Computed values

Crystal, Symmetry, System, Method, Result, measured
ilmenite-type lithium metatantalate, R3̄, -, DFT-PBE, unit-cell parameter a 5.258 Å; c-axis lattice parameter 14.48 Å; mass density 6.781 g/cm3; average nearest-neighbor distance 1.973 Å, "LiTaO3 (trigonal, R3c): density 7.45 g/cm³ (single crystal, 298 K)"
orthorhombic ordered Hf₀.₅Zr₀.₅O₂, Pmmn, -, DFT (LDA), unit-cell parameter a 3.545 Å; unit-cell parameter b 3.545 Å; c-axis lattice parameter 10.19 Å; mass density 8.657 g/cm3; average nearest-neighbor distance 2.063 Å; smallest first-neighbour distance of hafnium 2.057 Å, -
Li4HgGeO4, C2/m, at 12 GPa, DFT-PBEsol, unit-cell parameter a 12.38 Å; unit-cell parameter b 2.797 Å; c-axis lattice parameter 5.581 Å; mass density 6.439 g/cm3; average nearest-neighbor distance 1.876 Å; smallest first-neighbour distance of mercury 1.983 Å, -
hcp nickel, -, (0001)-plane biaxial strain: +1.5%, DFT-PBEsol, unit-cell parameter a 2.483 Å; c-axis lattice parameter 3.968 Å; mass density 9.196 g/cm3; average nearest-neighbor distance 2.448 Å; smallest first-neighbour distance of nickel 2.448 Å; longest Ni bond length in the first coordination shell 2.483 Å, "unstrained Ni (fcc, Fm-3m): density 8.9 g/cm³ (298 K); unstrained Ni (hexagonal, P63/mmc): a = 2.5, c = 4.09 Å (condensed from nickel vapour)"
SnGeSTe, R3m, -, r2SCAN+rVV10, unit-cell parameter a 4.123 Å; c-axis lattice parameter 21.31 Å; mass density 5.573 g/cm3; average nearest-neighbor distance 2.767 Å; smallest first-neighbour distance of tin 2.720 Å; longest Sn bond length in the first coordination shell 2.720 Å, -
tetragonal ordered Cd₀.₂Zn₀.₈Se, I4̄m2, -3% uniaxial deformation along [001], DFT-PBE, unit-cell parameter a 4.160 Å; c-axis lattice parameter 28.41 Å; mass density 5.195 g/cm3; average nearest-neighbor distance 2.503 Å; smallest first-neighbour distance of zinc 2.483 Å; longest Zn bond length in the first coordination shell 2.490 Å, -
orthorhombic ordered Hf₀.₅Ti₀.₅C, Pmmn, (010)-plane biaxial strain: +1.5%, DFT-PBE, unit-cell parameter a 3.235 Å; unit-cell parameter b 4.497 Å; c-axis lattice parameter 6.457 Å; mass density 8.853 g/cm3; average nearest-neighbor distance 2.235 Å; smallest first-neighbour distance of carbon 2.221 Å, -
In2GaAlSb4, Pm, +1.6% biaxial strain in the (100) plane, DFT-PBEsol, unit-cell parameter a 6.206 Å; unit-cell parameter b 4.548 Å; c-axis lattice parameter 9.107 Å; mass density 5.255 g/cm3; average nearest-neighbor distance 2.707 Å; smallest first-neighbour distance of antimony 2.661 Å, -
orthorhombic AgNiHfO₄, Imma, -, PBE+U, unit-cell parameter a 6.255 Å; unit-cell parameter b 6.520 Å; c-axis lattice parameter 8.804 Å, -
orthorhombic hafnium(IV) silicate, Ima2, -1% uniaxial deformation along [100], DFT-PBE, unit-cell parameter a 5.532 Å; unit-cell parameter b 10.12 Å; c-axis lattice parameter 10.87 Å; mass density 2.954 g/cm3; average nearest-neighbor distance 1.727 Å; smallest first-neighbour distance of hafnium 1.916 Å, "unstrained HfSiO4 (hafnon, I41/amd): density 6.97 g/cm³ (calculated from X-ray cell, synthetic)"
orthorhombic YSc₇N₈, Cmmm, -, DFT-PBEsol, unit-cell parameter a 6.399 Å; unit-cell parameter b 9.048 Å; c-axis lattice parameter 6.404 Å; mass density 4.619 g/cm3; average nearest-neighbor distance 2.232 Å, -
8H-ZnS, P63mc, +1% uniaxial strain along [0001], DFT-r2SCAN, unit-cell parameter a 3.799 Å; c-axis lattice parameter 25.15 Å; mass density 4.117 g/cm3; average nearest-neighbor distance 2.335 Å; smallest first-neighbour distance of zinc 2.335 Å; longest Zn bond length in the first coordination shell 2.345 Å, "unstrained ZnS (8H, P63mc): a = 3.82, c = 24.96 Å; unstrained ZnS (phase not stated): density 4.09 g/cm³ (300 K)"
CuInSSe, I212121, -4.5% biaxial strain in the (001) plane, DFT (LDA), unit-cell parameter a 5.309 Å; unit-cell parameter b 5.324 Å; c-axis lattice parameter 11.90 Å; mass density 5.714 g/cm3; average nearest-neighbor distance 2.321 Å; smallest first-neighbour distance of selenium 2.377 Å, -
rhombohedral ordered NaTa₀.₅Nb₀.₅O₃, R3, -, DFT-PBEsol, unit-cell parameter a 5.492 Å; c-axis lattice parameter 13.65 Å; mass density 5.808 g/cm3; average nearest-neighbor distance 2.020 Å, -
monoclinic CoCu, C2/m, +1.6% uniaxial deformation along [100], DFT-PBE, unit-cell parameter a 9.232 Å; unit-cell parameter b 2.501 Å; c-axis lattice parameter 4.444 Å; mass density 8.834 g/cm3; average nearest-neighbor distance 2.466 Å; smallest first-neighbour distance of copper 2.483 Å, -
orthorhombic Sc₂Pt₃Si₂, Pbam, (010)-plane biaxial strain: +0.75%, DFT-PBE, unit-cell parameter a 6.463 Å; unit-cell parameter b 8.697 Å; c-axis lattice parameter 4.098 Å; mass density 10.54 g/cm3; average nearest-neighbor distance 2.545 Å; smallest first-neighbour distance of platinum 2.413 Å, "Sc2Pt3Si2 (Pbam): a = 6.349, b = 8.68, c = 4.032 Å (298 K, diffraction, on the paper's own axes)"